Q: What does DFT-r2SCAN give for marcasite-type ruthenium diantimonide (-1% (001) biaxial strain) (remark: without LO-TO splitting)?
A: The maximum zone-center phonon frequency (no LO-TO splitting) is 254 cm^-1.

In experiments on unstrained In0.5Ga0.5P (alloy, F-43m), the highest zone-centre phonon is 372 cm⁻¹ (infrared transmission).
Task: estimate the DFT-PBE result for ordered In0.5Ga0.5P in P3m1 (+1.5% (0001) biaxial strain) (remark: without LO-TO splitting).
Answer: maximum zone-center phonon frequency (no LO-TO splitting) 346 cm^-1

Task: estimate the DFT-r2SCAN result for ordered Si2.25Ge0.75N4 in P1 (-1.5% (100) biaxial strain) (remark: without LO-TO splitting).
Answer: maximum zone-center phonon frequency (no LO-TO splitting) 1060 cm^-1

Task: estimate the PET-OMat-S+D3(BJ) (machine-learned potential) result for HI2Na3 in P4/mmm (remark: without LO-TO splitting).
Answer: maximum zone-center phonon frequency (no LO-TO splitting) 895 cm^-1

Q: What does PET-MAD-S 1.6 (machine-learned potential) give for C54 titanium disilicide in Fddd (remark: without LO-TO splitting)?
A: The maximum zone-center phonon frequency (no LO-TO splitting) is 426 cm^-1.

When unstrained CeO2 (cubic fluorite, Fm-3m) is measured, the highest zone-centre phonon is 464 cm⁻¹ (ceramic, 300 K, Raman scattering).
Q: What does DFT-PBEsol give for fluorite ceric oxide (-1% (001) biaxial strain) (remark: without LO-TO splitting)?
A: The maximum zone-center phonon frequency (no LO-TO splitting) is 452 cm^-1.

In the lab, MoO3 (α, orthorhombic, Pnma) shows a highest zone-centre phonon of 995 cm⁻¹ (powder, Raman-active modes only, Raman scattering).
Q: What does DFT-PBE give for ReO3-type molybdic anhydride in Pm-3m (remark: without LO-TO splitting)?
A: The maximum zone-center phonon frequency (no LO-TO splitting) is 517 cm^-1.

Task: estimate the DFT-PBE result for CdZnTe2 in R3m (+2% biaxial strain in the (0001) plane) (remark: without LO-TO splitting).
Answer: maximum zone-center phonon frequency (no LO-TO splitting) 163 cm^-1